DFT (r2SCAN) run on rankinite (Ca3Si2O7) (remark: without LO-TO splitting) finished: maximum zone-center phonon frequency (no LO-TO splitting) = 1050 cm^-1
DFT (r2SCAN) run on Cu2ZnSnS4 (P-42m) (remark: without LO-TO splitting) finished: maximum zone-center phonon frequency (no LO-TO splitting) = 328 cm^-1; vs measured: Cu2ZnSnS4 (I-4): highest zone-centre phonon = 352 cm⁻¹ (single crystal, polarised Raman scattering)
DFT (r2SCAN) run on LaMoN3 (R3c) (remark: without LO-TO splitting) finished: maximum zone-center phonon frequency (no LO-TO splitting) = 942 cm^-1
DFT (r2SCAN) run on Na5P3O10 (C2/c) (remark: without LO-TO splitting) finished: maximum zone-center phonon frequency (no LO-TO splitting) = 1237 cm^-1
r2SCAN+rVV10 run on K2Ba3Cu2Sb2S10 (C2/m) (remark: without LO-TO splitting) finished: maximum zone-center phonon frequency (no LO-TO splitting) = 414 cm^-1
r2SCAN+rVV10 run on zinc indium telluride (Zn3In2Te6) (R3) (remark: without LO-TO splitting) finished: maximum zone-center phonon frequency (no LO-TO splitting) = 200 cm^-1
r2SCAN+U run on KCo(HCO2)3 (C2/c) (remark: without LO-TO splitting) finished: maximum zone-center phonon frequency (no LO-TO splitting) = 2961 cm^-1
DFT (r2SCAN) run on strontium bismuth iridium oxide (Sr2BiIrO6) (R-3) (remark: has imaginary modes; without LO-TO splitting) finished: maximum zone-center phonon frequency (no LO-TO splitting) = 661 cm^-1
r2SCAN+rVV10 run on C4H4CuN4O6 (Pmna) (remark: without LO-TO splitting) finished: maximum zone-center phonon frequency (no LO-TO splitting) = 3217 cm^-1
DFT (r2SCAN) run on yttrium aluminum oxide (Y4Al4O11) (P1) (remark: without LO-TO splitting) finished: maximum zone-center phonon frequency (no LO-TO splitting) = 730 cm^-1
DFT (r2SCAN) run on SrGa2(P2O7)2 (P-1) (remark: without LO-TO splitting) finished: maximum zone-center phonon frequency (no LO-TO splitting) = 1242 cm^-1
DFT (r2SCAN) run on Bi4Si3O12 (I-43d) (remark: without LO-TO splitting) finished: maximum zone-center phonon frequency (no LO-TO splitting) = 984 cm^-1
PBEsol+U run on strontium zinc iridium oxide (Sr3ZnIrO6) (C2/c) (remark: without LO-TO splitting) finished: maximum zone-center phonon frequency (no LO-TO splitting) = 655 cm^-1
r2SCAN+rVV10 run on La2GeI2 (P-3m1) (remark: without LO-TO splitting) finished: maximum zone-center phonon frequency (no LO-TO splitting) = 181 cm^-1
DFT (r2SCAN) run on OsPS (P2_1/c) (remark: without LO-TO splitting) finished: maximum zone-center phonon frequency (no LO-TO splitting) = 513 cm^-1
DFT (r2SCAN) run on calcium aluminum sulfide (CaAl4S7) (Pmn2_1) (remark: without LO-TO splitting) finished: maximum zone-center phonon frequency (no LO-TO splitting) = 543 cm^-1